DFT results

crystal & symmetry & system & method & volume per atom [Å^3/atom] & measured \\
\hline
tetragonal CdZnO$_{2}$ & I4$_{1}$/amd & - & SevenNet-0 (machine-learned potential) & 12.0 & - \\
rock salt TiC & - & - & PBEsol & 9.9 & volume = 10.13 Å³/atom (diffraction) \\
hexagonal close-packed Li & - & - & PW91 & 20.3 & volume = 21.34 Å³/atom (78 K, diffraction) \\
hcp Ru & P63/mmc & at 6 GPa & PBEsol & 13.1 & Ru (P63/mmc) at ambient pressure: volume = 13.55 Å³/atom (diffraction) \\
C14 SrMg2 & P63/mmc & - & PBEsol & 30.4 & volume = 31.40 Å³/atom (diffraction) \\
CaMg2N2 & P-3m1 & -1.6% biaxial strain in the (0001) plane & PET-OMat-S+D3(BJ) (machine-learned potential) & 12.6 & - \\
rock salt TiN & - & uniaxially strained by +0.8% along [111] & optB88-vdW & 9.6 & unstrained TiN (Fm-3m): volume = 9.49 Å³/atom (diffraction) \\
cubic LaB$_{6}$ & Pm-3m & - & r2SCAN & 10.2 & volume = 10.26 Å³/atom (diffraction) \\
cubic V & Im-3m & - & PW91 & 13.6 & volume = 13.83 Å³/atom (diffraction) \\
rhombohedral NaNCO & R3m & at 5 GPa & PBEsol & 12.3 & NaNCO (R3m) at ambient pressure: volume = 13.93 Å³/atom (diffraction) \\
MoP & P-6m2 & - & PBE & 14.5 & volume = 14.35 Å³/atom (diffraction) \\
marcasite FeS$_{2}$ & Pnnm & - & PBE & 13.7 & volume = 13.61 Å³/atom (diffraction) \\
hexagonal NbN & P-62m & - & vdW-DF-cx & 11.3 & NbN (Fm-3m): volume = 10.50 Å³/atom (diffraction) \\
NaZnP & F-43m & - & PET-OMat-S (machine-learned potential) & 19.3 & - \\
trigonal AgPdSn$_{2}$ & P-3m1 & - & PBEsol & 21.0 & - \\
cubic C & Fd-3m & uniaxially strained by -0.8% along [001] & PBEsol & 5.6 & unstrained C (Fd-3m): volume = 5.67 Å³/atom (303 K, diffraction) \\
O3-lithium cobalt oxide & - & under biaxial strain of -3% in the (10$\bar{1}$0) plane & WC & 7.6 & unstrained LiCoO2 (R-3m): volume = 8.06 Å³/atom (diffraction) \\
w-BN & - & - & LDA & 5.8 & BN (F-43m): volume = 5.91 Å³/atom (diffraction) \\
rock-salt SrS & Fm-3m & +1.5% biaxial strain in the (001) plane & SevenNet-0 (machine-learned potential) & 28.5 & unstrained SrS (Fm-3m): volume = 27.27 Å³/atom (diffraction) \\
tetragonal TiMoN & I-4m2 & - & RPBE & 12.2 & - \\
trigonal Hf$_{2}$ZrC$_{3}$ & P-3m1 & - & PBE & 12.7 & - \\
zinc-blende BP & F-43m & at 6 GPa & PBE+D4 & 11.0 & BP (F-43m) at ambient pressure: volume = 11.68 Å³/atom (diffraction) \\
hexagonal LuAuSn & P6$_{3}$mc & - & PBE & 23.2 & LuAuSn (F-43m): volume = 23.58 Å³/atom (diffraction) \\
In2GaN3 & P-3m1 & +2% biaxial strain in the (0001) plane & GFN1-xTB (tight binding) & 13.4 & - \\